trigonal In3 P1 Sb2 (#156), Hg-for-In substitution (Hg_In) (next to 4 Sb), 1 in 12 by PET-OMAD-S (machine-learned potential) -> substitutional energy 0.65 eV
2H-WSSe, 2D sheet, 2 layers by PBE+D3(BJ) -> cleavage energy E_cl 0.64 J m-2
Ti3Ta2Nb3C4 (P3m1) by PBEsol (remark: doubtful: the average over energy may be far from the value at the Fermi level itself, and can even change the other way) -> N(E) within ~0.4 eV of E_F 0.700 states/eV per atom
Mg6AgIn (P4/mmm), Au substituting for Mg (next to 4 In and 8 Mg), 1 in 24 by r2SCAN -> N(E) within ~0.4 eV of E_F 0.355 states/eV per atom
thortveitite-type YPS(110), 16.1 Å film by HSE06@PBE -> E_vac − E_CBM 1.70 eV
Co2B (I4/mcm) by PET-OMat-S (machine-learned potential) -> volume 8.7 Å³/atom; vs experiment: volume = 8.85 Å³/atom (diffraction)
C11b niobium disilicide(100), 6.6 Å film by r2SCAN -> N(E) within ~0.2 eV of E_F 0.450 states/eV per atom
1T-hafnium(IV) sulfide, 2D sheet, 3 layers by PBEsol -> hole effective mass (harmonic mean over directions) 0.241 m0
orthorhombic Cd2 Se1 Te1 (#21), neutral Te monovacancy (V_Te), under -3.6% of biaxial strain in the (110) plane ({100} on the underlying cubic axes), 32-atom cell, from the pure elements by r2SCAN (remark: doubtful: it includes the strain energy of another functional's geometry) -> E_f 2.27 eV
Zn4S3Se (Amm2), P substituting for Se, 1 in 4 by PBE -> substitutional energy 1.97 eV
VCo3 (I4/mmm), (100) surface, 5.2 Å film by PET-OMat-S (machine-learned potential) -> surface energy σ 2.85 J m-2
monoclinic As1 Ga2 N1(010) (#8), 16.0 Å film by PBEsol -> IP 5.16 eV